CuAl3Sb2Te2 in P-4m2, no. 115 by rev-vdW-DF2 -> volume per atom 29.3 Å3/atom
AlBN2 in P-4m2, no. 115 by PET-OMat-S (machine-learned potential) -> volume per atom 8.1 Å3/atom
hexagonal MgB2 by PBEsol -> volume per atom 9.5 Å3/atom [lab value: volume = 9.68 Å³/atom (diffraction)]
Ga4N2PSb in Cm by PBEsol -> volume per atom 18.6 Å3/atom
Zr4C2TeSe in P-6m2, no. 187 by AM05 -> volume per atom 16.8 Å3/atom
In4AlP3As2 in R3m, no. 160 by PBEsol -> volume per atom 25.4 Å3/atom
In2Al2N3P in Cm, +0.5% uniaxial strain along [001] by LDA -> volume per atom 14.8 Å3/atom
In4NSb2As in Pm, no. 6 by r²SCAN+D3(BJ)-ATM+SOC -> volume per atom 27.1 Å3/atom